DFT-PBEsol run on Tl2HgSnSe4 (space group I-42m), Te substituting for Se, 6.25% Te finished: calculated largest energy gap near the Fermi level = 0.203 eV, calculated ε(lowest unoccupied) − ε(highest occupied) = 0.203 eV; vs measured: undoped Tl2HgSnSe4 (I-42m): band gap = 1.26 eV
DFT (LDA) run on InGa5AlP7 (space group Imm2), neutral Ga vacancy (site 3 of 5), 28-atom cell finished: calculated largest energy gap near the Fermi level = 0.846 eV, calculated ε(lowest unoccupied) − ε(highest occupied) = 0.000 eV
r²SCAN+D3(BJ) run on Zr2TiGeO8 (space group #3), silicon substitutional on germanium (SiGe), 1 in 4 finished: calculated largest energy gap near the Fermi level = 3.333 eV, calculated ε(lowest unoccupied) − ε(highest occupied) = 3.333 eV
HISS run on MgH6Cu3O6Cl2 (space group #164) (remark: doubtful) finished: calculated largest energy gap near the Fermi level = 4.909 eV
r²SCAN+rVV10 run on NaLi2CrO4 (space group #121), magnesium substitutional on sodium (MgNa), 1 in 4 finished: calculated largest energy gap near the Fermi level = 2.015 eV, calculated ε(lowest unoccupied) − ε(highest occupied) = 0.000 eV
hybrid DFT (HSE06) run on HgZn5Se2Te4 (space group #143), neutral antisite mercury on the zinc sublattice (HgZn) (next to 2 Se and 2 Te), 36-atom cell finished: calculated largest energy gap near the Fermi level = 1.314 eV, calculated ε(lowest unoccupied) − ε(highest occupied) = 1.314 eV
HLE17 run on chalcopyrite MgSiP2 (space group I-42d), Sn substituting for Mg, 1 in 10 finished: calculated largest energy gap near the Fermi level = 1.245 eV, calculated ε(lowest unoccupied) − ε(highest occupied) = 0.582 eV; vs measured: undoped MgSiP2 (chalcopyrite, I-42d): band gap = 2.34 eV (UV-vis-NIR transmittance)
hybrid DFT (HSE06) run on Cu2CdGeS2Se2 (space group #5), gallium substitutional on cadmium (GaCd), 1 in 4 finished: calculated largest energy gap near the Fermi level = 0.726 eV, calculated ε(lowest unoccupied) − ε(highest occupied) = 0.000 eV
HISS run on CaTiGeO5 (space group #15) finished: calculated largest energy gap near the Fermi level = 5.399 eV, calculated ε(lowest unoccupied) − ε(highest occupied) = 5.399 eV
r²SCAN0 run on CaOF (space group #12), nitrogen substitutional on oxygen (NO), 25% N finished: calculated largest energy gap near the Fermi level = 3.614 eV, calculated ε(lowest unoccupied) − ε(highest occupied) = 3.614 eV, net magnetic moment of the simulation cell (spin only) = 1 μB, maximum atom-resolved spin moment = 0.496 μB
DD-RSH-CAM run on Ge4HfSnO8 (space group #10), neutral germanium vacancy (VGe) (site 1 of 2), 42-atom cell finished: calculated largest energy gap near the Fermi level = 2.071 eV, calculated ε(lowest unoccupied) − ε(highest occupied) = 2.071 eV
hybrid DFT (HSE06) run on Pb4Cd3SeTe6 (space group #2), neutral antisite tellurium on the lead sublattice (TePb) (next to 1 Se and 5 Te), 28-atom cell finished: calculated largest energy gap near the Fermi level = 0.623 eV, calculated ε(lowest unoccupied) − ε(highest occupied) = 0.623 eV
vdW-DF-cx run on ilmenite-type magnesium metagermanate, gold substitutional on magnesium (AuMg), 1 in 8 finished: calculated largest energy gap near the Fermi level = 1.671 eV, calculated ε(lowest unoccupied) − ε(highest occupied) = 0.000 eV; vs measured: undoped MgGeO3 (Pbca): optical gap = 5.68 eV (polycrystal, 295 K, diffuse reflectance)
hybrid DFT (HSE06) run on α-lithia, cadmium substitutional on lithium (CdLi), 6.25% Cd finished: calculated largest energy gap near the Fermi level = 3.609 eV, calculated ε(lowest unoccupied) − ε(highest occupied) = 0.471 eV, net magnetic moment of the simulation cell (spin only) = 1 μB, maximum atom-resolved spin moment = 0.106 μB; vs measured: undoped Li2O (Fm-3m): band gap = 8.0 eV
hybrid DFT (HSE06) run on In2Al3N5 (space group #5), neutral nitrogen vacancy (VN) (next to 2 Al), 30-atom cell finished: calculated largest energy gap near the Fermi level = 2.553 eV, calculated ε(lowest unoccupied) − ε(highest occupied) = 0.000 eV
hybrid DFT (HSE06) run on Cu2BiInSe4 (space group I-42m), neutral Se-on-Bi antisite, 32-atom cell (remark: doubtful: the run may have ended in a false, metastable or unconverged electronic or spin state) finished: calculated largest energy gap near the Fermi level = 1.019 eV, calculated ε(lowest unoccupied) − ε(highest occupied) = 0.000 eV
hybrid DFT (HSE06) run on BaFe2B2O7 (space group #155) (remark: not the ground state) finished: calculated largest energy gap near the Fermi level = 3.855 eV, calculated ε(lowest unoccupied) − ε(highest occupied) = 3.855 eV, maximum atom-resolved spin moment = 4.179 μB
hybrid DFT (HSE06) run on CaLa2ZrO6 (space group P21/c) finished: calculated largest energy gap near the Fermi level = 6.180 eV, calculated ε(lowest unoccupied) − ε(highest occupied) = 6.180 eV
hybrid DFT (HSE06) run on 2H-YCuO2 (space group #194) finished: calculated largest energy gap near the Fermi level = 3.961 eV, calculated ε(lowest unoccupied) − ε(highest occupied) = 3.961 eV; vs measured: YCuO2 (phase not stated): optical gap = 3.5 eV
HSE12 run on In2HfSiO7 (space group #8) finished: calculated largest energy gap near the Fermi level = 4.997 eV, calculated ε(lowest unoccupied) − ε(highest occupied) = 4.997 eV
SCAN+rVV10 run on hexagonal germania, bismuth substitutional on germanium (BiGe), 1 in 9 finished: calculated largest energy gap near the Fermi level = 2.089 eV, calculated ε(lowest unoccupied) − ε(highest occupied) = 0.471 eV; vs measured: undoped GeO2 (hexagonal, quartz type, P3121): band gap = 6.6 eV
HSEsol run on Mg5CrSi6O18 (space group #44), close pair finished: calculated largest energy gap near the Fermi level = 3.617 eV, calculated ε(lowest unoccupied) − ε(highest occupied) = 3.617 eV, net magnetic moment of the simulation cell (spin only) = 8 μB, maximum atom-resolved spin moment = 3.315 μB
hybrid DFT (HSE06) run on SnTeS4, tantalum substitutional on tin (TaSn) in a sheet, 1 in 12 (remark: doubtful) finished: calculated largest energy gap near the Fermi level = 0.706 eV
DD-r²SCANH run on Li4RuH6 (space group #167), neutral interstitial oxygen atom (O_i), 44-atom cell finished: calculated largest energy gap near the Fermi level = 4.707 eV, calculated ε(lowest unoccupied) − ε(highest occupied) = 4.707 eV